crystal	space group	system	method	result	experiment
Ta₆Nb₃Te₂S₃	P2₁/m	-	r2SCAN meta-GGA	shear modulus 59 GPa; elastic modulus (E) 149 GPa	-
Rb₂AgErCl₆	Fm3̄m	-	r²SCAN+rVV10	E_ads of CO (this calculation's functional) -0.707 eV; adsorbate bond length d(CO) 1.129 Å	-
CdGaSbTe	Pmn21	-	HSE06 hybrid DFT	calculated minimum direct band gap 1.05 eV	-
CsNa₂PS₄	I4̄2m	-	r2SCAN meta-GGA	volume per atom 27 Å^3/atom	-
MgAl₂O₄ spinel	-	-	DFT-LDA	volume per atom 9 Å^3/atom	volume = 9.87 Å³/atom (diffraction)
CoNbO4	C2/m	-	an optimally tuned hybrid (PBE-based, with a spin-orbit correction)	offset of the lowest direct gap above the band gap, calculated with the optimally tuned hybrid 0.00 eV	-
Y3Mg	P63/mmc	-	r2SCAN meta-GGA	formation energy 0.0 eV per atom	-
InVO₂	C2/m	Va_{O}⁰ center, O-rich conditions	r2SCAN meta-GGA	defect formation energy 4.4 eV	-
(1 3 1) Hf₂ZrSb surface	Cmcm	-	r2SCAN meta-GGA	work function φ 4.1 eV	-
(1 1̄ 0) Ag₁₈PdN₆Se₅O₁₈ surface	P1	-	r2SCAN meta-GGA	surface energy per unit area 0.5 J/m^2	-
Sc5Rh2In4	Pbam	(130) surface	r2SCAN meta-GGA	work function φ 4.0 eV	-
(2 1 0) ordered Ta₀.₅Nb₀.₅Tc surface	Fm3̄m	-	r2SCAN meta-GGA	work function φ 4.0 eV	-